DFT results

Au2InSn (space group P-6m2) was studied in MACE-MPA-0 (machine-learned potential), where its atomic volume equals 23.5 Å3/atom.
Within DFT-PBE, NaI (space group Fm-3m) is found to have an elastic stiffness coefficient c44 of 6.99 GPa, a VRH Poisson's ratio of 0.267, a longitudinal wave velocity of the polycrystalline aggregate of 2.715 km s⁻¹, a shear sound speed (polycrystalline) of 1.530 km s⁻¹ and an elastic-constant Debye temperature T_D of 155.1 K. Experiment gives it a C44 of 7.4 GPa (NaCl structure, single crystal, 298 K, adiabatic, ultrasonic), a Poisson's ratio of 0.271 (rock salt, single crystal, 295 K, Hill average of single-crystal constants, ultrasonic pulse), a longitudinal speed of sound of 2.731 km/s (NaCl structure, polycrystal, derived from elastic constants and density, VRH average), a transverse speed of sound of 1.518 km/s (NaCl structure, polycrystal, derived from elastic constants and density, VRH average) and a Debye temperature of 164 K (calorimetric, near 0 K, from T^3 law).
Zr3Si (space group Pm-3m) was studied in DFT-PBEsol, where its atomic volume equals 19.3 Å3/atom.
WC-type NbN (space group P-6m2) (-2% biaxial strain in the (11-20) plane) was studied in DFT-PBEsol, where its atomic volume equals 10.4 Å3/atom. As measured, unstrained NbN (P-6m2) has a volume of 10.44 Å³/atom (diffraction).